Calculated properties

Formula; Symmetry; Theory; Remark; Result; lab value
MnTi5Ta2O16; Pmmm; r2SCAN+U; -; "max. atomic moment 4.05 Bohr magnetons; magnetization 0.00 T; ferromagnetic stabilization energy relative to the lowest competing magnetic order -7 meV per magnetic atom"; -
Fe5 Na4 O10; P-1; r2SCAN+U; the magnetic order is undecided; "max. atomic moment 3.99 Bohr magnetons; magnetization 0.00 T; ferromagnetic stabilization energy relative to the lowest competing magnetic order -1 meV per magnetic atom"; -
β-SbO2; C2/c; HSE; -; calculated minimum direct band gap 3.66 eV; SbO2 (Pna21): band gap = 3.26 eV (powder, UV-vis absorption at room temperature)
Br1 Te2; C2/m; r2SCAN+rVV10; -; calculated VBM–CBM gap 0.66 eV; Br1 Te2 (phase not stated): optical gap = 0.6 eV (powder, diffuse reflectance)
Eu1 P2 Zr1; R-3m; r²SCAN; -; "shear elastic modulus 62.8 GPa; Young's modulus E 152 GPa"; -
Hf1 Ru1 Si1; Ima2; GGA-PBE; -; net magnetization 0.00 μ_B/atom; -
As4 Fe2 Mg1 Na4; I-42m; r2SCAN+rVV10; -; cell volume per atom 21.1 Å^3/atom; -
NaMgBi; P4/nmm; GGA-PBE; -; cell volume per atom 29.6 Å^3/atom; -
Ir1 S1 Sn1; P2_1/c; r2SCAN+rVV10; -; bulk modulus 150 GPa; -
Ba1 I6 Th1; Pmma; r²SCAN; -; net magnetization 0.00 μ_B/atom; -
Sn2Mo3O8; Cm; r2SCAN+rVV10; -; formation energy from the elements -1.89 eV atom⁻¹; -
As1 Co1 Mn1 Ru1; P4/nmm; r²SCAN; -; cell volume per atom 12.7 Å^3/atom; -
Yb-124 (Ba2YbCu4O8); -; r²SCAN; -; calculated VBM–CBM gap 0.00 eV; -
ScRh3Zn4; Cmcm; r²SCAN; -; calculated VBM–CBM gap 0.00 eV; -
N4 Si3; R3c; GGA-PBE; -; net magnetization 0.00 μ_B/atom; -
Ce2 Fe4 P3 Si1; P4mm; r²SCAN; -; "density ρ 6.95 g cm⁻³; E_hull (compound itself excluded from the hull) 81 meV/atom; atomisation energy per atom 4.94 eV atom⁻¹; density of states at the Fermi energy 0.42 per eV per atom"; -